GeSb2Se2Te2 (space group I-4m2) by AM05 → volume per atom 28.7 Å³/atom
t-zirconium dioxide by AM05 → volume per atom 11.2 Å³/atom [measured: volume = 11.16 Å³/atom (diffraction)]